Computed values

When tetragonal Ag1 Ca2 Cu1 F2 S2 (P-4m2, #115) (on the lattice of Sr2AgCuS2F2) is calculated with GW (G₀W₀@PBE), the computed minimum vertical band gap is 1.731 eV and the median optical excitation energy is 6.347 eV.
When rhombohedral Li2 Na1 Rh3 Se6 (R-3, #148) is calculated with SCAN0, the computed minimum vertical band gap is 2.451 eV.
When monoclinic Mo1 Re1 Se6 Ta1 (Cm, #8) (+0.75% shear strain between [001] and [010]) is calculated with HSE06+D3(BJ), the computed minimum vertical band gap is 1.369 eV.
When SrTi3O7 (P21/m) (+1% uniaxial strain along [100]) is calculated with r2SCANh, the computed minimum vertical band gap is 4.071 eV.
We ran PBEsol on trigonal Ag1 F6 Pt1 Tl1 (P312, #149) and found that its computed minimum vertical band gap is 1.725 eV.
When trigonal Al3 As3 Ga1 Sb1 (P3m1, #156) is calculated with WC (remark: doubtful: the gap is so narrow that the bands may be crossed or inverted), the computed minimum vertical band gap is 0.033 eV.
We ran r2SCAN on monoclinic Hf1 Se4 Sr2 (P2_1/m, #11) (on the lattice of Ba2HfSe4) and found that its computed minimum vertical band gap is 2.666 eV.
When cubic Ba2 O6 Se1 Zn1 (Fm-3m, #225) is calculated with HSEsol, the computed minimum vertical band gap is 1.101 eV.
We ran HSE06 on MgPb3Se2Te2 (R3m) and found that its computed minimum vertical band gap is 1.104 eV.
We ran HSE06 on monoclinic Ca1 Mg5 Se6 (C2/m, #12) (+0.8% biaxial strain in the (100) plane) and found that its computed minimum vertical band gap is 3.272 eV, its hole effective mass (harmonic mean over directions) is 0.405 m_e, its energy relative to the unstrained structure is 1.094 meV/atom and its average in-plane stress (tensile positive) is 1.032 GPa.
When C5H9Cl4Hg2NO2 (P1) is calculated with GAM, the computed minimum vertical band gap is 3.228 eV.
When rhombohedral Pb1 Se1 (R3m, #160) is calculated with B3LYP, the computed minimum vertical band gap is 2.568 eV. In experiments on Pb1 Se1 (rocksalt, Fm-3m), the smallest direct gap is 0.29 eV (300 K).
When MgHg2ZnTe4 (P-4m2) (+1% uniaxial strain along [001]) is calculated with HSE06, the computed minimum vertical band gap is 1.103 eV, the hole effective mass (harmonic mean over directions) is 0.188 m_e, the energy relative to the unstrained structure is 0.296 meV/atom and the σ (uniaxial, tension positive) is 0.289 GPa.
We ran GW (G₀W₀@r2SCAN) on rhombohedral N (R-3c, #167) and found that its computed minimum vertical band gap is 13.63 eV. As measured, N2 (Pa-3) has an optical gap of 8.5 eV (film, 6 K, VUV absorption).
When monoclinic I1 O1 Sc1 (C2/m, #12) is calculated with DD-r2SCANH, the computed minimum vertical band gap is 4.054 eV.
We ran HSE06+D3(BJ) on C8H6N2O2Se4 (P-1) (at 1.5 GPa) and found that its computed minimum vertical band gap is 1.097 eV and its hole effective mass (harmonic mean over directions) is 0.383 m_e.
When monoclinic Ge1 Li2 Sn1 Te4 (Cm, #8) is calculated with PBE0, the computed minimum vertical band gap is 1.859 eV.
We ran HSE06 on monoclinic Ag1 Ga1 O8 Se2 (C2/m, #12) (+3.6% uniaxial strain along [001]) and found that its computed minimum vertical band gap is 3.479 eV, its energy relative to the unstrained structure is 0.708 meV/atom and its σ (uniaxial, tension positive) is 0.728 GPa.
When tetragonal Ba4 Hf3 Se10 (I4/mmm, #139) is calculated with HISS+SOC, the computed minimum vertical band gap is 1.473 eV.
When beta-cristobalite SiO2 (I-42d, #122) (+2.4% biaxial strain in the (100) plane) is calculated with GLLB-SC, the computed minimum vertical band gap is 10.08 eV. Measurements on unstrained SiO2 (P42/mnm) find an optical gap of 8.75 eV (single crystal, 290 K, optical absorption threshold).
When trigonal Ga1 N4 Sb3 (P3m1, #156) is calculated with r2SCAN+rVV10, the computed minimum vertical band gap is 0.922 eV.
When tetragonal Be1 Hg4 Te5 (I-4, #82) (+2.4% biaxial strain in the (001) plane) is calculated with HSE06, the computed minimum vertical band gap is 0.481 eV.
We ran r2SCAN on cubic Cs3 F6 In1 (Fm-3m, #225) and found that its computed minimum vertical band gap is 6.472 eV.
We ran r2SCAN+D3(BJ) on triclinic C6H10Cl4N4Pt (P-1, #2) (at 1.5 GPa) and found that its computed minimum vertical band gap is 2.721 eV.